Ga$_{2}$AlPAs$_{2}$ in Imm2, orthorhombic, +2.4% uniaxial strain parallel to [001] by PBE → volume 23 Å^3/atom
Hf2N2Se in P-3m1, on the lattice of Hf2N2S by r²SCAN → c$_{13}$ 131.2 GPa, c$_{33}$ 340.7 GPa, c$_{44}$ 129.5 GPa, Poisson's ratio (Voigt–Reuss–Hill average) 0.288, polycrystalline longitudinal elastic wave velocity v$_{l}$ 5.679 km/s, transverse acoustic velocity v$_{T}$ in polycrystalline form 3.096 km/s
Li$_{3}$La in Fm-3m, cubic by r²SCAN → formation energy from the elements 0.2 eV per atom
α-alane by r²SCAN (remark: without LO-TO splitting) → highest optical phonon frequency at Γ 2072 1/cm
rock-salt CaSe in Fm-3m by rev-vdW-DF2 → m$_{h}$* (harmonic average over directions) 0.382 m_0
cuprous bromide-V by PET-OMAD-S (machine-learned potential) → volume 19 Å^3/atom; vs expt.: CuBr (F-43m): volume 23.09 Å³/atom (diffraction)
Cd$_{3}$Mg$_{4}$O$_{7}$ in Imm2, orthorhombic, +0.5% uniaxial strain parallel to [010] by r²SCAN → m$_{h}$* (harmonic average over directions) 1.514 m_0, E(ε) − E(0) 0.088 meV/atom, uniaxial stress (tension positive) 0.486 GPa
Cu$_{3}$Ga$_{2}$AlO$_{6}$ in C2/m, monoclinic by SevenNet-0 (machine-learned potential) → incompressibility 157 GPa
antimony(III) telluride, ultrathin sheet, in-plane ε$_{xx}$ = ε$_{yy}$ = +3% by HSE06 → theoretical band gap 0.8 eV
MgZnHf2O6 in R3 by PBEsol → incompressibility 161 GPa
GeBi$_{2}$Te$_{4}$ in I-4m2, tetragonal by PBE → volume 34 Å^3/atom; vs expt.: GeBi2Te4 (R-3m): volume 29.61 Å³/atom (diffraction)
Ge$_{3}$Sn$_{2}$C$_{3}$ in P3m1, trigonal by r²SCAN → DOS near E$_{F}$ (about ±0.2 eV) 0.287 states/eV per atom
cinnabar-type HgSe in P3221, on the lattice of HgS by PBE+D3(BJ) → lowest zone-center optical phonon frequency (negative if imaginary) 37.24 1/cm
Mo$_{4}$S$_{5}$SeTe$_{2}$ in P3m1, trigonal, P = 2 GPa by PBE+D3(BJ) → (V − V$_{0}$)/V$_{0}$ -3.300 %
GeSi2 in I-4m2 by GFN1-xTB (tight binding) (remark: without LO-TO splitting) → highest optical phonon frequency at Γ 433 1/cm
AlB3N2P2 in Pmm2 by rev-vdW-DF2 → m$_{h}$* (harmonic average over directions) 0.374 m_0